Computed values

Experimentally, C2H8N2 (P21/c) at ambient pressure has a volume of 7.19 Å³/atom (296 K, diffraction). Calculations on C2H8N2 [P21/c] (pressurized to 2 GPa) with r2SCAN+D3(BJ) yield a volume of 6 Å³ per atom. Calculations on Co4Ag [I4/m] (-3% (001) biaxial strain) with PBEsol yield a magnetic moment of 1.3 μB per atom. Calculations on NbMn3Te4 [P-43m] with PET-OMat-S (machine-learned potential) yield a longitudinal speed of sound in a polycrystal of 2.384 km/s, a transverse speed of sound in a polycrystal of 1.024 km/s and an elastic Debye temperature of 111.8 K. Calculations on RuCaO4 [I41/amd] (-3% (001) biaxial strain) with MACE-MPA-0 (machine-learned potential) yield an energy relative to the unstrained cell of 10.49 meV/atom and a mean in-plane stress, positive in tension of -3.917 GPa.